Calculated properties

In the lab, NbB (Cmcm) shows a band gap of 0 eV (a metal, no gap). Within WC, NbB (niobium monoboride) (space group Fm-3m) is found to have a computed energy gap of 0.0 eV.